According to DFT-r2SCAN, IrSr2 in Fm-3m has a length of lattice vector a of 7.225 angstrom, a volumetric mass density of 6.472 g cm⁻³ and a mean nearest-neighbour distance of 3.128 angstrom.
At the DFT-PBEsol level, Mg2BaLi2Si2 in R-3m shows a length of lattice vector a of 4.532 angstrom, a c of 25.87 angstrom, a volumetric mass density of 2.772 g cm⁻³ and a mean nearest-neighbour distance of 2.791 angstrom. When it is measured, a = 4.578, c = 26.052 Å (293 K, diffraction).
According to DFT-r2SCAN, Al6P5As in C222 (at 2 GPa) has a length of lattice vector a of 5.466 angstrom, a unit-cell parameter b of 16.39 angstrom, a c of 5.466 angstrom, a volumetric mass density of 2.655 g cm⁻³, a mean nearest-neighbour distance of 2.360 angstrom and a shortest P–neighbor distance in the first coordination shell of 2.354 angstrom.
According to DFT-r2SCAN, GaCoRuTi in F-43m has a length of lattice vector a of 5.921 angstrom, a volumetric mass density of 8.883 g cm⁻³, a mean nearest-neighbour distance of 2.564 angstrom, a shortest Ga–neighbor distance in the first coordination shell of 2.564 angstrom and a maximum distance from Ga to its first-shell neighbors of 2.564 angstrom.
At the DFT-HSE06 level, Al3NP2 in P3m1 (-2% biaxial strain in the (0001) plane) shows a length of lattice vector a of 3.533 angstrom, a c of 9.044 angstrom, a volumetric mass density of 2.665 g cm⁻³, a mean nearest-neighbour distance of 2.111 angstrom, a shortest Al–neighbor distance in the first coordination shell of 1.889 angstrom and a maximum distance from Al to its first-shell neighbors of 2.341 angstrom.
At the DFT-r2SCAN level, Cu4SrAs2 in R-3m shows a length of lattice vector a of 4.157 angstrom, a c of 23.62 angstrom, a volumetric mass density of 6.931 g cm⁻³ and a mean nearest-neighbour distance of 2.538 angstrom. In the lab, it shows a = 4.203, c = 23.452 Å (diffraction).
At the r2SCAN+D3(BJ) level, silicon monophosphide in P-3m1 (-0.5% biaxial strain in the (0001) plane) shows a length of lattice vector a of 3.503 angstrom, a c of 7.642 angstrom, a volumetric mass density of 2.416 g cm⁻³, a mean nearest-neighbour distance of 2.250 angstrom, a shortest P–neighbor distance in the first coordination shell of 2.250 angstrom and a maximum distance from P to its first-shell neighbors of 2.250 angstrom. When unstrained SiP (Cmc21) is measured, the density is 2.4 g/cm³ (powder).
At the DFT-r2SCAN level, SnTiO4 in I-4m2 (+3% biaxial strain in the (001) plane) shows a length of lattice vector a of 3.977 angstrom, a c of 9.858 angstrom, a volumetric mass density of 4.912 g cm⁻³, a mean nearest-neighbour distance of 1.999 angstrom, a shortest Sn–neighbor distance in the first coordination shell of 2.050 angstrom and a maximum distance from Sn to its first-shell neighbors of 2.081 angstrom.
According to DFT-r2SCAN, In3NAsSb in P3m1 has a length of lattice vector a of 4.130 angstrom, a c of 10.49 angstrom, a volumetric mass density of 5.951 g cm⁻³, a mean nearest-neighbour distance of 2.447 angstrom, a shortest In–neighbor distance in the first coordination shell of 2.162 angstrom and a maximum distance from In to its first-shell neighbors of 2.740 angstrom.
According to DFT-HSE06, NaLiSeO4 in I-4 has a length of lattice vector a of 5.237 angstrom, a c of 7.665 angstrom, a volumetric mass density of 2.731 g cm⁻³ and a mean nearest-neighbour distance of 1.788 angstrom.
At the DFT-r2SCAN level, W2NbZrN4 in Pmm2 shows a length of lattice vector a of 2.949 angstrom, a unit-cell parameter b of 5.649 angstrom, a c of 5.110 angstrom, a volumetric mass density of 11.86 g cm⁻³ and a mean nearest-neighbour distance of 2.174 angstrom.
According to DFT-r2SCAN, SnGaKS4 in I-4 has a length of lattice vector a of 6.774 angstrom, a c of 8.679 angstrom, a volumetric mass density of 2.967 g cm⁻³ and a mean nearest-neighbour distance of 2.426 angstrom. Experimentally, SnGaKS4 (cubic, Pa-3) has a density of 3.19 g/cm³ (single crystal, calculated from X-ray cell).
At the DFT-r2SCAN level, Ga2AlW6C3 in Cm (remark: doubtful: the k-mesh, or the interpolation on it, may be too coarse) shows a length of lattice vector a of 5.089 angstrom, a unit-cell parameter b of 8.819 angstrom and a c of 7.158 angstrom.
At the DFT-r2SCAN level, Au2PtMg3 in P4/mmm shows a length of lattice vector a of 3.183 angstrom, a c of 9.956 angstrom, a volumetric mass density of 10.90 g cm⁻³ and a mean nearest-neighbour distance of 2.780 angstrom.
According to DFT-r2SCAN, beryllium selenide in P42/mnm has a length of lattice vector a of 6.267 angstrom, a c of 3.666 angstrom, a volumetric mass density of 4.058 g cm⁻³, a mean nearest-neighbour distance of 2.213 angstrom and an average nearest-neighbor distance around Se (CN = 4) of 2.237 angstrom. In the lab, BeSe (sphalerite, F-43m) shows a density of 4.315 g/cm³.
According to DFT-r2SCAN, InCoSi in P21/m (+2% biaxial strain in the (010) plane) has a length of lattice vector a of 4.719 angstrom, a unit-cell parameter b of 3.878 angstrom, a c of 5.394 angstrom, a volumetric mass density of 7.125 g cm⁻³, a mean nearest-neighbour distance of 2.416 angstrom and a shortest Si–neighbor distance in the first coordination shell of 2.281 angstrom.